Calculated properties

When Al1 In4 P2 Sb3 in R3m is calculated with DFT (LDA), the volume is 29.0 Å³/atom.
When O3 Sr2 Zn1 in Pnma (+2% biaxial strain in the (100) plane) is calculated with DFT-PBEsol, the energy relative to the unstrained cell is 5.132 meV/atom and the mean in-plane stress, positive in tension is 2.755 GPa.
When CoGe2 in Cmce (+3% biaxial strain in the (100) plane, other dimensions held) is calculated with DFT-PBEsol (remark: without LO-TO splitting), the top optical phonon is 267 cm-1.
When Sb3 Se2 in I4/mmm is calculated with PET-MAD-S 1.6 (machine-learned potential) (remark: doubtful: it includes the strain energy of another functional's geometry), the energy of formation is 0.23 eV/atom.
When MgCdHg2Te4 in P-42m is calculated with DFT-HSE06, the volume is 34.9 Å³/atom.
We ran DFT (LDA) on Se6 Sn2 Ti1 in C2/m (-3.6% uniaxial strain along [010]) and found that its density of states within about 0.2 eV of the Fermi level is 0.288 states/eV per atom, its energy relative to the unstrained cell is 6.716 meV/atom and its uniaxial stress, positive in tension is -2.743 GPa.
When Al3 N5 Sc2 in Imm2 is calculated with vdW-DF-cx (remark: doubtful), the mean electron mass is 0.82 m_e.
We ran DFT (LDA) on B2 La1 Mo2 N2 Y1 in P4mm and found that its energy of formation is -1.04 eV/atom.
When Cs2Ag2Cd2Te3Se in C2 is calculated with r2SCAN+D3(BJ)-ATM, the energy of formation is -0.75 eV/atom.
When Bi1 P2 Se1 Y4 in P2/m is calculated with r2SCAN+D3(BJ) (remark: doubtful: it includes the strain energy of another functional's geometry), the energy of formation is -1.79 eV/atom.
When Al1 F6 Hg1 Rb1 in P312 is calculated with DFT-r2SCAN, the static permittivity is 7.2.
When Ca1 Ge2 Ir1 in R-3m (on the lattice of SrIrGe2) is calculated with DFT-HSE06, the density of states within about 0.2 eV of the Fermi level is 0.511 states/eV per atom and the mean Fermi velocity is 4.814 10⁵ m/s.
When Co3 Ru1 Sr8 in Pm-3m is calculated with DFT-r2SCAN (remark: doubtful), the energy of formation is 0.56 eV/atom.
When Pd1 Pt1 Sc2 in P4/mmm is calculated with DFT-HSE06 (remark: without LO-TO splitting), the top optical phonon is 307 cm-1.
In experiments on Ge1 Ti1 Y1 (P4/nmm), the volume is 20.85 Å³/atom (diffraction). We ran HISS on Ge1 Ti1 Y1 in P4/nmm and found that its volume is 20.8 Å³/atom.
When unstrained TeO2 (alpha-TeO2 (paratellurite), P41212) is measured, the smallest direct gap is 3.79 eV (powder, diffuse reflectance spectroscopy). We ran HSE12s+SOC on α-TeO₂ in P4₁2₁2 (+1.2% uniaxial strain along [100]) and found that its calculated smallest direct gap is 4.227 eV.